DFT results

orthorhombic CdZn2S3 (C222_1)
functional: HSE06 hybrid DFT
calculated E_gap: 2.8 eV

orthorhombic HfTaN3 (Pnma)
functional: HSE06 hybrid DFT
calculated E_gap: 0.5 eV

hexagonal KNb3S6 (P-6m2)
functional: HSE06 hybrid DFT
calculated E_gap: 0.0 eV

rhombohedral YSc15Ge16O56 (R-3m)
functional: HSE06 hybrid DFT
calculated E_gap: 5.6 eV

SrCuSF (P4/nmm)
functional: an optimally tuned hybrid with spin-orbit coupling
calculated E_gap: 3.4 eV
experiment: band gap 3.1 eV

orthorhombic Pt5Zn6 (Immm)
functional: r2SCAN meta-GGA
calculated E_gap: 0.0 eV

monoclinic YHg8Zn7O16 (C2/m)
functional: r2SCANh
calculated E_gap: 0.0 eV

tetragonal Mg2HgZnS4 (I-42m)
functional: DD-r2SCANH with spin-orbit coupling
calculated E_gap: 3.4 eV

orthorhombic bismuth calcium niobate
functional: r2SCAN meta-GGA
calculated E_gap: 3.2 eV
experiment: band gap 3.46 eV (powder, UV-visible absorption edge)

triclinic Ca2La3Ag3MgF18 (P1), without spin polarization
functional: PBE0
calculated E_gap: 5.5 eV

CuHg2InS4 (Pmn21)
functional: r2SCAN+rVV10
calculated E_gap: 0.0 eV

monoclinic Hf5ZrN5 (C2/m)
functional: r2SCANh
calculated E_gap: 0.0 eV

triclinic Ag2HgSnSeS3 (P1)
functional: HSE06 hybrid DFT
calculated E_gap: 1.0 eV

AgIn3As2Se2 (P-4m2)
functional: HSE06+D3
calculated E_gap: 0.6 eV

Sr2Ta2O7 (Cmcm)
functional: r2SCAN meta-GGA
calculated E_gap: 3.5 eV
experiment: band gap 4.5 eV

trigonal cadmium fluorosulfate (P-3)
functional: HSE06 hybrid DFT
calculated E_gap: 6.6 eV

monoclinic Ag2CdGeS4 (Pc)
functional: HSE06 hybrid DFT
calculated E_gap: 2.0 eV
experiment: Ag2CdGeS4 (orthorhombic): band gap 2.32 eV

orthorhombic Cu2MoO4 (Fddd)
functional: HSE06 hybrid DFT
calculated E_gap: 2.3 eV

orthorhombic ScInSe3 (Cmc2_1)
functional: HSE06 hybrid DFT
calculated E_gap: 2.0 eV

BiCu3S3 (P212121)
functional: HSE06 hybrid DFT
calculated E_gap: 1.7 eV
experiment: optical gap 1.45 eV (approximate value)

orthorhombic silver metaniobate (Cmcm)
functional: HSE06 hybrid DFT
calculated E_gap: 2.6 eV
experiment: AgNbO3 (phase not stated): band gap 2.86 eV

triclinic Ba7RhTi20O36 (P1)
functional: r2SCAN+U
calculated E_gap: 0.3 eV

AgCd2ScSe2S2 (Cm)
functional: G0W0 with spin-orbit coupling
calculated E_gap: 2.3 eV

rhombohedral WAl15Sb12As4 (R3m)
functional: HSE06 hybrid DFT
calculated E_gap: 0.9 eV

triclinic Na24Er7GaBr48 (P-1)
functional: HSE06 hybrid DFT
remark: 4f levels left out
calculated E_gap: 4.0 eV

monoclinic Zn16ZrTi7O32 (C2)
functional: r2SCANh
calculated E_gap: 3.8 eV

triclinic CdZn15Ta8N24 (P1)
functional: r2SCANh
calculated E_gap: 3.4 eV

orthorhombic In4SeS5 (Pmmn)
functional: HSE06 hybrid DFT
calculated E_gap: 1.3 eV

tetragonal dizinc titanate (P4_322)
functional: HSE06 hybrid DFT
calculated E_gap: 4.2 eV
experiment: Zn2TiO4 (cubic inverse spinel, Fd-3m): optical gap 3.56 eV (direct Tauc plot, phase assigned within multiphase powder, diffuse reflectance Tauc plot)

Ga2SbAs (I-42d)
functional: r2SCAN+rVV10
calculated E_gap: 0.7 eV
experiment: GaAs0.5Sb0.5 (alloy, F-43m): band gap 0.81 eV

monoclinic lithium metaplumbate (C2/c)
functional: HSE06 hybrid DFT
calculated E_gap: 3.0 eV

orthorhombic magnesium tetraboride (Pnma)
functional: HSE06 hybrid DFT
calculated E_gap: 0.7 eV